Q: What does r2SCAN give for tetragonal AcAsS in P4mm?
A: The calculated band gap is 0.19 eV.

Q: What does HSE06 give for tetragonal Li2Ag8Be5Ge4SiS20 in I-4?
A: The calculated band gap is 3.07 eV.

Task: estimate the HSE06 result for hexagonal LiBa2BiSe in P63/mmc.
Answer: calculated band gap 1.25 eV

Task: estimate the r2SCAN result for monoclinic Be8B2Cl5F17 in Pm.
Answer: calculated band gap 5.44 eV

Task: estimate the HSE06 result for cubic Na3Al3Sb4 in I-43d.
Answer: calculated band gap 0.98 eV

Q: What does HSE06 give for CsPrTeCl2 in Pnma (remark: 4f levels left out)?
A: The calculated band gap is 2.62 eV.

Task: estimate the HSE06 result for triclinic TlBi4V5W4O32 in P1.
Answer: calculated band gap 2.11 eV

Q: What does r2SCANh give for triclinic Y11Al23Ge2N36 in P1?
A: The calculated band gap is 1.55 eV.

Task: estimate the r2SCAN result for tetragonal MgSc2SnN4 in I4/mmm.
Answer: calculated band gap 1.41 eV

Q: What does HSE06 give for rhombohedral LuPaO4 in R-3m?
A: The calculated band gap is 4.83 eV.

Q: What does HSE06 give for hexagonal ScB3C3 in P63/mcm?
A: The calculated band gap is 0.00 eV.

Q: What does HSE06 give for trigonal lanthanum dibromide (LaBr2) in P-3m1?
A: The calculated band gap is 0.00 eV.

Q: What does r2SCAN+rVV10 give for monoclinic strontium tellurite (SrTeO3) in P21/m?
A: The calculated band gap is 2.47 eV.

Task: estimate the HSE06 with spin-orbit coupling result for orthorhombic Li2Cu2SiTe3Se in Pnma.
Answer: calculated band gap 1.49 eV

Task: estimate the HSEsol result for triclinic La12BiMg6Pt4IrO36 in P-1.
Answer: calculated band gap 2.46 eV

Q: What does r2SCAN give for orthorhombic NaAlSe2 in Pna21?
A: The calculated band gap is 3.41 eV.

Task: estimate the HSE06 result for Mg6B14O25(PO4)Cl in F23.
Answer: calculated band gap 7.12 eV

Task: estimate the r2SCAN result for Rb2Mg7Mo12O32 in P-3m1.
Answer: calculated band gap 1.73 eV

Q: What does r2SCAN give for monoclinic BiMg2ScMo6O24 in Pc?
A: The calculated band gap is 2.24 eV.

Q: What does DD-RSH-CAM with spin-orbit coupling give for tetragonal Rb2SnTe5 in I4/mcm?
A: The calculated band gap is 1.12 eV.

Task: estimate the HSE06 result for BaSrOI2 in C2/m.
Answer: calculated band gap 4.46 eV

Task: estimate the HSE06+D3 result for monoclinic ordered W0.5Mo0.5Se2 in Pm.
Answer: calculated band gap 1.21 eV
Experiment gives W0.5Mo0.5Se2 (monolayer, P63/mmc) an optical gap of 1.65 eV (monolayer, 12 K, photoluminescence).

Q: What does DD-RSH-CAM with spin-orbit coupling give for hexagonal AlAs2O6 in P63?
A: The calculated band gap is 6.86 eV.

Task: estimate the HSEsol result for orthorhombic Na2SrGeS4 in Fmm2.
Answer: calculated band gap 3.47 eV
In experiments on Na2SrGeS4 (trigonal), the band gap is 3.8 eV.

Q: What does r2SCAN give for CaPtSi in P213?
A: The calculated band gap is 0.00 eV.

Q: What does DD-RSH-CAM with spin-orbit coupling give for orthorhombic SrO3 in Aea2?
A: The calculated band gap is 7.30 eV.

Q: What does r2SCAN give for monoclinic YBe2AlB12 in C2/c?
A: The calculated band gap is 0.00 eV.

Q: What does HSE06 give for orthorhombic Ag2CdGeS4 in Pna21?
A: The calculated band gap is 2.02 eV.
As measured, it has a band gap of 2.32 eV (orthorhombic, Pna2_1).

Task: estimate the HSE06 result for tetragonal Li10Ba5Ge4SiO20 in I-4.
Answer: calculated band gap 5.73 eV

Q: What does r2SCAN give for monoclinic Cu3O4 in C2/m?
A: The calculated band gap is 0.00 eV.

Task: estimate the HSE06+D3 result for rhombohedral MgAl2Se4 in R-3m.
Answer: calculated band gap 2.26 eV

Q: What does HSE06 give for tetragonal Li3Ba5Ag2Te5F5 in P-4m2?
A: The calculated band gap is 2.93 eV.